Computed values

When HgSiN<sub>2</sub> in #122 is calculated with PET-OMAD-S (machine-learned potential) (remark: without LO-TO splitting), the highest-frequency Γ mode without LO–TO splitting is 887 1/cm.
We ran PET-MAD-S 1.6 (machine-learned potential) on CoCr<sub>2</sub> in #227 (remark: without LO-TO splitting) and found that its highest-frequency Γ mode without LO–TO splitting is 406 1/cm.
We ran vdW-DF3-opt2 on B1 InN (remark: without LO-TO splitting) and found that its highest-frequency Γ mode without LO–TO splitting is 264 1/cm. Experimentally, InN (F-43m) has a highest zone-centre phonon of 457 cm⁻¹ (film, Raman scattering).
When delta′-NbN is calculated with DFT-LDA (remark: without LO-TO splitting), the highest-frequency Γ mode without LO–TO splitting is 679 1/cm.
When C2HgN2S2 in C2/m (at 0.5 GPa) is calculated with r2SCAN+D3(BJ) (remark: without LO-TO splitting), the highest-frequency Γ mode without LO–TO splitting is 2143 1/cm. In experiments on C2HgN2S2 (C2/m) at ambient pressure, the highest zone-centre phonon is 2112 cm⁻¹ (Raman spectroscopy).
We ran DFT (PBEsol) on Rb<sub>2</sub>KP in #225 (remark: without LO-TO splitting) and found that its highest-frequency Γ mode without LO–TO splitting is 124 1/cm.
We ran DFT (PBEsol) on PbK<sub>2</sub>Se<sub>2</sub>O<sub>8</sub> in #166 (remark: without LO-TO splitting) and found that its highest-frequency Γ mode without LO–TO splitting is 876 1/cm.
We ran DFT (PBEsol) on SnIn in #221 (remark: without LO-TO splitting) and found that its highest-frequency Γ mode without LO–TO splitting is 90 1/cm.
When In<sub>5</sub>NP<sub>3</sub>As in #44 (-2% uniaxial strain along [100]) is calculated with r2SCAN meta-GGA (remark: without LO-TO splitting), the highest-frequency Γ mode without LO–TO splitting is 412 1/cm.
We ran HSE12s on Ge3Si3C2 in Pmm2 (at 6 GPa) (remark: without LO-TO splitting) and found that its highest-frequency Γ mode without LO–TO splitting is 696 1/cm.
We ran SevenNet-0 (machine-learned potential) on SrPbCl4 in P4/mmm (remark: without LO-TO splitting) and found that its highest-frequency Γ mode without LO–TO splitting is 175 1/cm.
When AgAu<sub>4</sub>Ni in #123 is calculated with EAM (force field) (remark: without LO-TO splitting), the highest-frequency Γ mode without LO–TO splitting is 192 1/cm.
We ran r2SCAN meta-GGA on MoAs2 in C2/m (at 20 GPa) (remark: without LO-TO splitting) and found that its highest-frequency Γ mode without LO–TO splitting is 367 1/cm.
When PdPtHf<sub>2</sub> in #38 is calculated with HSE06 hybrid DFT (remark: without LO-TO splitting), the highest-frequency Γ mode without LO–TO splitting is 172 1/cm.
When AuRb<sub>2</sub>Br in #123 is calculated with r2SCAN meta-GGA (remark: without LO-TO splitting), the highest-frequency Γ mode without LO–TO splitting is 98 1/cm.
We ran PET-OMAD-S (machine-learned potential) on InCaGe in #156 (remark: without LO-TO splitting) and found that its highest-frequency Γ mode without LO–TO splitting is 200 1/cm.
We ran HSE06 hybrid DFT on CdPb<sub>3</sub>S<sub>2</sub>Se<sub>2</sub> in #160 (-4.5% uniaxial strain along [11-20], other dimensions held) (remark: without LO-TO splitting) and found that its highest-frequency Γ mode without LO–TO splitting is 253 1/cm.
We ran rVV10 on Sc2As2STe5 in R3m (remark: without LO-TO splitting) and found that its highest-frequency Γ mode without LO–TO splitting is 265 1/cm.
We ran MACE-MPA-0 (machine-learned potential) on GaRuMg in #47 (+2.4% biaxial strain in the (100) plane, other dimensions held) (remark: without LO-TO splitting) and found that its highest-frequency Γ mode without LO–TO splitting is 235 1/cm.
We ran PET-OMAD-S (machine-learned potential) on TlLi in #221 (remark: without LO-TO splitting) and found that its highest-frequency Γ mode without LO–TO splitting is 258 1/cm.
We ran DFT (PBEsol) on BaMgAsBr in P4/nmm (remark: without LO-TO splitting) and found that its highest-frequency Γ mode without LO–TO splitting is 267 1/cm.
We ran PET-MAD-S 1.6 (machine-learned potential) on GaSrBa in #216 (remark: without LO-TO splitting) and found that its highest-frequency Γ mode without LO–TO splitting is 102 1/cm.
When AlCuNi<sub>2</sub> in #123 is calculated with HSE03 (remark: without LO-TO splitting), the highest-frequency Γ mode without LO–TO splitting is 311 1/cm.
When NiCu<sub>2</sub>SiO<sub>4</sub> in #10 is calculated with DFT (PBEsol) (remark: without LO-TO splitting), the highest-frequency Γ mode without LO–TO splitting is 770 1/cm.
When MoHf<sub>2</sub> in #63 (+2% uniaxial strain along [010]) is calculated with HSE06 hybrid DFT (remark: without LO-TO splitting), the highest-frequency Γ mode without LO–TO splitting is 204 1/cm.
We ran DFT (PBEsol) on NbSnBa<sub>2</sub>O<sub>6</sub> in #225 (remark: without LO-TO splitting) and found that its highest-frequency Γ mode without LO–TO splitting is 721 1/cm.
When SnZrSe<sub>2</sub>Te<sub>2</sub> in #10 is calculated with r2SCAN+rVV10 (remark: without LO-TO splitting), the highest-frequency Γ mode without LO–TO splitting is 230 1/cm.
When LaScS2 in R-3m (on the lattice of LaYS2) is calculated with SevenNet-l3i5 (machine-learned potential) (remark: without LO-TO splitting), the highest-frequency Γ mode without LO–TO splitting is 272 1/cm.
When ordered Cd<sub>0.25</sub>Zn<sub>0.75</sub>S<sub>0.75</sub>Se<sub>0.25</sub> in #156 is calculated with DFT (PBEsol) (remark: without LO-TO splitting), the highest-frequency Γ mode without LO–TO splitting is 336 1/cm.
We ran SevenNet-l3i5 (machine-learned potential) on Ti<sub>2</sub>Nb in #227 (remark: without LO-TO splitting) and found that its highest-frequency Γ mode without LO–TO splitting is 219 1/cm.
When HfTaSi in P4/nmm is calculated with DFT (PBEsol) (remark: without LO-TO splitting), the highest-frequency Γ mode without LO–TO splitting is 369 1/cm.
We ran PET-OMAD-S (machine-learned potential) on W<sub>5</sub>TiTa<sub>4</sub> in #123 (remark: without LO-TO splitting) and found that its highest-frequency Γ mode without LO–TO splitting is 265 1/cm.